Calculated properties

Compound & Space group & Theory & V/N [A^3/atom] & measured \\
\hline
Fe$_2$LuO$_4$ & R$\bar{3}$m, rhombohedral & r²SCAN+U+rVV10 & 12.2 & volume 12.34 Å³/atom (diffraction) \\
Cr$_3$La$_4$O$_6$I$_6$ & Pm, monoclinic & r²SCAN+U & 25.1 & - \\
HgLuSe$_2$Cl & C2/m, monoclinic & PBE & 31.4 & - \\
tungsten trifluoride (WF$_3$) & R$\bar{3}$c, rhombohedral & r2SCAN & 14.1 & - \\
RbCuZnS2 & I-4m2 & HSEsol & 20.5 & - \\
Ir$_2$Sr$_3$O$_9$ & R$\bar{3}$m, rhombohedral & r²SCAN+rVV10 & 12.5 & - \\
Co$_2$Mg$_2$Y & Cmcm, orthorhombic & r2SCAN & 19.3 & - \\
PaAl2 & Fd-3m & r2SCAN & 19.6 & - \\
cubic perovskite NH$_4$MnCl$_3$ & P$\bar{4}$3m, cubic & r²SCAN+rVV10 & 13.8 & - \\
monoclinic AlNbO4 & C2/m & PBE & 12.1 & - \\
CrCaCl$_4$ & I4/mcm, tetragonal & r²SCAN+U+rVV10 & 23.4 & - \\
TaCuO$_3$ & C2/m, monoclinic & r²SCANh & 13.7 & - \\
Ta$_3$Hf$_2$C$_4$N & I4/mmm, tetragonal & r2SCAN & 11.5 & - \\
Sn$_2$Cs$_2$O$_3$ & Pnma, orthorhombic & HSEsol & 26.9 & volume 26.63 Å³/atom (diffraction) \\
Tc$_2$RbO$_3$F$_3$ & Fdd2, orthorhombic & r²SCAN+rVV10 & 15.4 & - \\
LiCoCr4O8 & F-43m, #216 & r²SCAN+U & 10.1 & - \\
TaHfLuB$_6$ & P6/mmm, hexagonal & r2SCAN & 9.8 & - \\
CrNiSbO$_6$ & P4$_2$nm, tetragonal & r2SCAN & 10.1 & - \\
Pt$_4$Lu$_7$Ge$_6$ & Fmmm, orthorhombic & r2SCAN & 20.1 & - \\
MoHg$_2$Se$_2$ & P3m1, trigonal & HSEsol & 22.6 & - \\
barium hydride chloride (BaHCl) & P4/nmm, tetragonal & HSE06 & 23.4 & volume 23.32 Å³/atom (diffraction) \\
CuLuBaSe$_3$ & Cmcm, orthorhombic & r2SCAN & 25.2 & - \\
RuNiAs & P4/nmm, tetragonal & r2SCAN & 13.1 & - \\
PdNa$_2$Se$_2$ & Cmc2$_1$, orthorhombic & r2SCAN & 22.5 & - \\